First-principles data

Formula & Symmetry & System & expt. & Method & Remark & Result \\
\hline
YNbO4 & P2/c & at 5 GPa & YNbO4 (C2/c): optical gap = 4.4 eV (at an unstated temperature, from Tauc plots of transmittance, on a single crystal) & HSE06 & - & calculated E_g (direct) 5.356 eV \\
Ta2MoSi6 & #21 & - & - & PET-OMAD-S (machine-learned potential) & - & volume per atom 14.0 Å³/atom \\
copper(I) dicyanamide & #63 & - & - & LDA & doubtful: it relaxed to a cell whose proportions differ from the given one's by over 8% & calculated energy band gap 1.68 eV \\
Pt3Rh & #221 & - & - & PBEsol & - & volume per atom 14.6 Å³/atom \\
Sn3Pb2Si3 & #38 & - & - & HISS & without LO-TO splitting & highest-frequency Γ mode without LO–TO splitting 412 cm⁻¹ \\
Pt3Pd3Ag3In2Ga & #35 & - & - & MS-B86bl & - & N(E) within ~0.4 eV of E_F 0.288 states/eV per atom \\
Rb2CsKAg4S4 & C2/m & -1% biaxial strain in the (100) plane & - & r2SCAN & without LO-TO splitting & highest-frequency Γ mode without LO–TO splitting 284 cm⁻¹ \\
C3ClN & #11 & - & - & r2SCAN+rVV10+SOC & - & effective mass of electrons 1.12 m0 \\
TaZrCrMo3 & #160 & - & - & HSE06 & without LO-TO splitting & highest-frequency Γ mode without LO–TO splitting 357 cm⁻¹ \\
LaYP2 & #123 & - & - & HSE06 & doubtful: it includes the strain energy of another functional's geometry & energy of mixing ΔE_mix (reference states: LaP and YP, both in space group Fm-3m) 52.80 meV per atom \\
CdHgC4N4Se3S & P1 & - & - & r2SCANh & - & calculated energy band gap 3.30 eV \\
AuCaSb & F-43m & - & - & r2SCAN & - & N(E) within ~0.4 eV of E_F 0.073 states/eV per atom; highest Gamma-point phonon wavenumber of the calculated cell 205.4 cm⁻¹ \\
ZnHg4S2Te3 & R3m & - & - & r2SCAN & - & formation energy per atom -0.27 eV per atom \\
InGaTe2 & Pmn21 & - & - & PBEsol & - & lowest zone-centre optic mode frequency (negative when imaginary) 36.43 cm⁻¹ \\
MoPtAl2 & P4/mmm & - & - & HSEsol+SOC & - & volume per atom 14.3 Å³/atom \\
BaCaP2As2 & #2 & - & - & PBEsol & - & Ca–neighbour distance averaged over the 12 closest atoms 3.331 angstrom \\